{"formula": "TiMoSeS", "sg": "P3m1", "case": "uniaxially strained by -0.75% along [11-20]", "xc": "PBEsol", "volume per atom [Å³ per atom]": 15}
{"formula": "CrSi2", "sg": "I4/mmm", "xc": "r2SCAN+rVV10", "volume per atom [Å³ per atom]": 12, "expt.": "CrSi2 (P6422): volume = 12.02 Å³/atom (diffraction)"}
{"formula": "WO3", "sg": "Pm-3m", "case": "+1.6% (110) biaxial strain", "xc": "PBE+rVV10L", "ΔE vs. the undeformed cell [meV per atom]": 8.927, "mean in-plane stress (negative in compression) [GPa]": 6.510}
{"formula": "Al6Se5S", "sg": "Cm", "xc": "PBE+D3(BJ)", "remark": "doubtful", "conduction-band effective mass [m₀]": 0.43}
{"formula": "BAl3Sb2As2", "sg": "Amm2", "xc": "PBE+D4", "remark": "without LO-TO splitting", "ω_max(Γ) [1/cm]": 499}
{"formula": "dhcp Co", "xc": "PBEsol", "volume per atom [Å³ per atom]": 10, "expt.": "Co (Fm-3m): volume = 11.13 Å³/atom (diffraction)"}
{"formula": "PtS2", "case": "ultrathin sheet", "xc": "HSE06", "computed VBM–CBM gap [eV]": 2.6}
{"formula": "MoGeSi", "sg": "I4mm", "case": "uniaxially strained by +4.5% along [110]", "xc": "PBE", "computed VBM–CBM gap [eV]": 0.0}
{"formula": "orthorhombic SnS", "sg": "Pnma", "case": "-1.5% (100) biaxial strain", "xc": "rev-vdW-DF2", "ΔE vs. the undeformed cell [meV per atom]": 3.309, "mean in-plane stress (negative in compression) [GPa]": -1.420}
{"formula": "Sr2RuTaO6", "sg": "P4/mmm", "case": "+0.8% biaxial strain in the (001) plane", "xc": "PBEsol", "volume per atom [Å³ per atom]": 13}
{"formula": "ordered TiSi0.75Ge0.25", "sg": "P2/m", "xc": "PET-MAD-S 1.6 (machine-learned potential)", "volume per atom [Å³ per atom]": 15}
{"formula": "TiAlO3", "sg": "R3c", "xc": "MACE-MPA-0 (machine-learned potential)", "Hill-averaged shear modulus G_H [GPa]": 81.17, "Hill Young's modulus E_H [GPa]": 214.1, "elastic stiffness coefficient c11 [GPa]": 355.0, "elastic stiffness coefficient c12 [GPa]": 187.1, "elastic stiffness coefficient c13 [GPa]": 118.8, "elastic stiffness coefficient c33 [GPa]": 260.8}